crystal & symmetry & system & theory & remark & electron affinity (EA) [eV] & expt. \\
\hline
SnSiGe2 & R3m & (11-20) surface, 4.2 Å film, hydrogen-capped & LAK & - & 2.91 & - \\
ZnSb2O6 & P4_2/mnm & (001) face, slab thickness = 18.7 Å & PBE+D3(BJ) & - & 6.22 & - \\
cubic diamond (C) & - & (111) face, 6.2 Å thick hydrogen-passivated film & LDA & - & 1.13 & - \\
nickel platinum oxide (NiPtO4) & P2/m & nanosheet, layer number N = 1 & PBE & - & 6.80 & - \\
diamond cubic Si & Fd-3m & (111) surface, 12.6 Å film, hydrogen-capped & r²SCAN & - & 3.71 & - \\
Sn2GeSe6 & C2/m & sheet, 2 layers & PBE+D3(BJ) & - & 5.49 & - \\
ordered Zr0.5Ti0.5O2 & - & slab cut parallel to the (001) plane, ~8 Å thick ({001} of the parent tetragonal lattice), outermost O replaced by Se & PBEsol & - & 5.21 & - \\
indium aluminum arsenide (InAl2As3) & P3m1 & (11-20) face, slab thickness = 4.1 Å & PBEsol & - & 3.74 & - \\
zinc-blende ZnSe & - & (110) face, slab thickness = 6.0 Å & PBEsol & - & 3.75 & electron affinity = 4.12 eV ((110) face, photoemission ionisation energy minus band gap) \\
Al3BAs4 & R3m & (11-20) face, slab thickness = 7.7 Å & LDA & - & 4.53 & - \\
SiGe3H & - & nanosheet, Cl-terminated in place of the outermost H & HSE06 & - & 5.26 & - \\
PtAsBr & P3m1 & nanosheet, 3-layer slab & PBE+D3(BJ) & doubtful: the smearing may have much effect on the result & 5.27 & - \\